L12 Al3Zr (space group Pm-3m, no. 221)
functional: RPA@r²SCAN
formation energy: -0.49 eV/atom
expt.: Al3Zr (I4/mmm): formation enthalpy -196 kJ/mol (Knudsen effusion)

orthorhombic Cu2GeSeTe2 (space group Cmc2_1, no. 36)
functional: DFT (LDA)
remark: doubtful: it includes the strain energy of another functional's geometry
formation energy: -0.06 eV/atom

tetragonal Ru2BaSiP (space group I4mm, no. 107)
functional: PET-OMat-S (machine-learned potential)
formation energy: -0.75 eV/atom

hexagonal GaPt2Al4Si (space group P-6m2, no. 187)
functional: DFT (PBEsol)
formation energy: -0.37 eV/atom

V2Ni4Al3Ga3 (space group I4/mmm)
functional: BEEF-vdW
formation energy: -0.41 eV/atom

Hf2TiSiC4 (space group P3m1)
functional: hybrid DFT (HSE06)
formation energy: -0.23 eV/atom

orthorhombic InTi (space group Pmma, no. 51)
functional: TM
formation energy: -0.19 eV/atom

rhombohedral ordered Ta0.6Nb0.4 (space group R-3m, no. 166)
functional: SCAN
remark: doubtful: it includes the strain energy of another functional's geometry
formation energy: 0.00 eV/atom